Computed values

* LiO in P42/mnm, +0.8% uniaxial strain along [100]: BLYP calculated band gap 2.98 eV [measured: unstrained LiO (P63/mmc): optical gap 3.0 eV (powder, 295 K, UV/Vis diffuse reflectance)]
* SrCaBr4 in P2/m, no. 10: HSE06+D3 calculated band gap 5.62 eV
* NbCr2C2N in Amm2, no. 38: r2SCAN meta-GGA calculated band gap 0.00 eV
* Ca3SeC3 in Cmmm, no. 65: HSE06 hybrid DFT calculated band gap 1.02 eV
* ScAlN2 in Cmmm, no. 65: evGW0@r2SCAN calculated band gap 2.22 eV
* wurtzite ZnSe in P63mc, -4.5% biaxial strain in the (10-10) plane: GGA-PBEsol calculated band gap 1.32 eV [measured: unstrained ZnSe (wurtzite, P63mc): band gap 2.83 eV (300 K, direct)]
* Zr5Co4Cu in P4/mmm, no. 123: rev-vdW-DF2 calculated band gap 0.00 eV
* Ca2Mg3Au in R-3m, no. 166: HSE12s calculated band gap 0.00 eV
* Zr2Ni2Sn in Cmmm, +1.5% biaxial strain in the (010) plane, other dimensions held: PBEsol+DMFT calculated band gap 0.00 eV
* Ba4Se3Te in I4/mmm, no. 139: GGA-PBEsol calculated band gap 1.69 eV
* Cu2ZnSiS2Te2 in C2, no. 5, +1.5% (001) biaxial strain, out-of-plane dimension fixed: DD-r2SCANH calculated band gap 1.73 eV
* Ge6STe5 in C2/m, no. 12: HSE06 hybrid DFT calculated band gap 0.41 eV
* RbCaH2F in P4/mmm, no. 123: CAM-B3LYP calculated band gap 7.40 eV
* AlGaTe5 in I-4, no. 82: DFT-LDA calculated band gap 1.24 eV
* Zr2SnS5Se in P3m1, no. 156, at 2 GPa: rVV10 calculated band gap 0.40 eV
* CuPbBi in F-43m, no. 216, at 3 GPa: SG4 calculated band gap 0.00 eV
* zinc blende HgSe in F-43m, no. 216, ε_biax = +1% in the (110) plane: DFT-LDA calculated band gap 0.00 eV [measured: unstrained HgSe (F-43m): band gap 0.0 eV (zero-gap material)]
* Al2Ga2SnAs2Se in C2, no. 5: HSE06 hybrid DFT calculated band gap 1.36 eV
* TiIrSi2 in Pmn21, no. 31: GGA-PBEsol calculated band gap 0.00 eV
* Rb2PdCl4 in P4/mmm, no. 123: AM05 calculated band gap 1.70 eV
* 15R-ZnS in R3m, -0.8% biaxial strain in the (0001) plane: r2SCANh calculated band gap 3.46 eV [measured: unstrained ZnS (β, zincblende, F-43m): band gap 3.84 eV]
* YTeH in P-6m2, no. 187, -3.6% uniaxial strain parallel to [0001]: DD-RSH-CAM calculated band gap 1.76 eV
* EuOH in R-3m, no. 166, ε_biax = -4.5% in the (0001) plane: PBEsol+U calculated band gap 1.32 eV
* Ti3Ir2PdGaAl2 in Amm2: HSE06 hybrid DFT calculated band gap 0.00 eV
* ZnBiTe in Pmn21: DFT-LDA calculated band gap 0.00 eV
* NaCd2ScSe3S in Cm, no. 8: HSE06 hybrid DFT calculated band gap 2.64 eV
* MgCd2S3 in Immm, no. 71: B1WC calculated band gap 1.59 eV
* YInO3 in P63/mmc, no. 194: HSE06 hybrid DFT calculated band gap 3.60 eV [measured: YInO3 (P63cm): band gap 3.8 eV (powder, diffuse reflectance edge)]
* Sr2IrH5 in I4mm, no. 107, +1.2% uniaxial strain parallel to [001]: GW (G₀W₀@HSE06) calculated band gap 1.90 eV
* Mg2PbS3 in P-3m1, no. 164, +2% (0001) biaxial strain, out-of-plane dimension fixed: HSE06 hybrid DFT calculated band gap 2.01 eV
* Zn2HgSe2Te in Cm, no. 8: HSE06 hybrid DFT calculated band gap 0.32 eV
* NaAg4Cl5 in I4/mmm, no. 139, +1.5% uniaxial strain parallel to [001]: HSE06 hybrid DFT calculated band gap 2.59 eV